Calculated properties

According to DFT-r2SCAN, BaRh2Ge2 (P21/c) has an atomic volume of 21.8 A^3/atom.
According to DFT-r2SCAN, YPd2Sb (Fm-3m) has a density of 9.05 g/cm3, an energy above the lowest-energy combination of other phases of 118 meV/atom, a cohesion energy of 4.61 eV per atom and a density of states at the Fermi energy of 0.29 per eV per atom.
At the DFT-PBE level, Cs5GdO4 (I-4) shows an atomic volume of 36.1 A^3/atom.
According to r2SCAN+rVV10, Fr2CdSnPo4 (Fddd) has a magnetic moment of 0.00 Bohr magnetons per atom.
According to DFT-HSE06, Na2TiTeO6 (R3) has a formation energy of -1.99 eV per atom.
At the DFT-r2SCAN level, TlCu2O2 (Imma) shows a density of 8.04 g/cm3, an energy above the lowest-energy combination of other phases of -18 meV/atom and a cohesion energy of 3.78 eV per atom.
At the DFT-r2SCAN level, Cu3GaHfSe4 (P-43m) shows a formation energy of -0.48 eV per atom.
According to DFT-PBE, YCo(BO3)2 (R-3) has a magnetic moment of 0.00 Bohr magnetons per atom.
According to r2SCAN+rVV10, KGeBr3 (I4/mcm) has a density of 3.74 g/cm3, an energy above the lowest-energy combination of other phases of 31 meV/atom and a cohesion energy of 3.02 eV per atom.
At the r2SCAN+U level, Mn2F5 (P4/n) shows a formation energy of -2.77 eV per atom.
According to r2SCAN+rVV10, Hf3Ni3Sb4 (Cm) has a formation energy of -0.60 eV per atom.
At the DFT-HSE06 level, SrZn2P2 (I4/mmm) shows a computed minimum direct energy gap of 1.36 eV. As measured, SrZn2P2 (P-3m1) has a smallest direct gap of 1.89 eV (powder, diffuse reflectance).